Calculated properties

crystal & symmetry & method & result & measured \\
\hline
MnB$_4$ & P2$_1$/c, #14 & r²SCANh & enthalpy of formation -0.11 eV/atom & - \\
γ-CuBr & - & SCAN & cell volume per atom 22.4 A^3/atom & volume = 23.09 Å³/atom (diffraction) \\
ferroelectric LiTaO$_3$ & - & vdW-DF3-opt2 & cell volume per atom 10.6 A^3/atom & volume = 10.56 Å³/atom (diffraction) \\
calcite-type ZnCO$_3$ & - & r²SCAN+D4 & cell volume per atom 9.2 A^3/atom & volume = 9.39 Å³/atom (diffraction) \\
hauerite (MnS$_2$) & - & r²SCAN0 & incompressibility 70 GPa & bulk modulus = 65.9 GPa (pyrite, powder, 300 K, synchrotron XRD in diamond anvil cell) \\
RuB2-type OsB$_2$ & - & BLYP & incompressibility 278 GPa & bulk modulus = 365 GPa \\
fluorite-type LuH2 & Fm-3m & AM05 & enthalpy of formation -0.67 eV/atom & formation enthalpy = -208 kJ/mol \\
wurtzite BeO & - & revTPSS & shear modulus (isotropic average) 155 GPa; Young's modulus (isotropic average) 374 GPa; aggregate Poisson's ratio 0.207; single-crystal elastic constant C11 433 GPa; single-crystal elastic constant C12 118 GPa; single-crystal elastic constant C13 84.9 GPa & shear modulus = 162 GPa (bromellite, 298 K), Young's modulus = 350 GPa (ceramic, 99.5% BeO), Poisson's ratio = 0.26 (ceramic, 99.5% BeO), C11 = 470 GPa (bromellite), C12 = 126.5 GPa (single crystal, 300 K), C13 = 88.5 GPa (at room temperature, on a single crystal) \\